DFT results

| compound | space group | system | experiment | method | remark | result |
|---|---|---|---|---|---|---|
| cinnabar HgTe | P3₁21 | - | HgTe (F-43m): volume 33.85 Å³/atom (diffraction) | r²SCAN | - | volume 33 Å³/atom |
| La2TaAsO8 | Cm | -3% biaxial strain in the (001) plane | - | GGA-PBEsol | - | volume 12 Å³/atom |
| CdHgSe₂ | Pmn2₁ | - | - | r²SCAN | - | volume 29 Å³/atom |
| MgCr₄O₈ | F-43m | spins alternating (001) planes | - | GGA-PBEsol | doubtful: it includes the strain energy of another functional's geometry | energy relative to the ferromagnetic start 41.48 meV per Cr atom |
| Sn₂GeSeTe₂ | P-3m1 | -1.6% biaxial strain in the (0001) plane | - | GGA-PBE | - | volume 29 Å³/atom |
| ilmenite (TiFeO₃) | - | - | ordered moment 4 μB (ilmenite, for Fe) | GGA-PBEsol | - | density of states within about 0.2 eV of the Fermi level 0.442 states/eV per atom; spin polarisation near the Fermi level -100 %; largest spin moment on one atom 3.568 μB |
| LiIrZn₂ | Fm-3m | - | - | MACE-MPA-0 (machine-learned potential) | - | volume 14 Å³/atom |
| BiTaO₄ | Cmmm | - | - | GGA-PBE | - | mean electron effective mass 0.64 m_e |
| ScGaO₃ | C2/m | +2.4% biaxial strain in the (010) plane, other dimensions held | - | GGA-PBE | - | computed smallest direct gap 3.115 eV |
| WMoS₂Se₂ | Cm | - | - | rVV10 | - | hole mass (harmonic mean over directions) 0.764 m_e |
| CuPt-ordered Ga₂AsSb | - | at 6 GPa | - | PET-OMat-S (machine-learned potential) | - | volume 24 Å³/atom |
| Cs₂PbSe₃ | C2/m | - | - | LDA | doubtful | mean electron effective mass 1.38 m_e |
| SnZr₂MoS₈ | P3m1 | - | - | PET-MAD-S 1.6 (machine-learned potential) | doubtful: it includes the strain energy of another functional's geometry | formation energy -1.1 eV/atom |
| InAs | - | - | volume 27.79 Å³/atom (diffraction) | PBEsol+D3(BJ)-ATM | - | volume 27 Å³/atom |
| Al₂SeS | R3m | - | - | PBE+D3(BJ) | - | computed band gap 1.3 eV |
| WMoO6 | C2/m | - | - | r²SCAN | - | formation energy -2.1 eV/atom |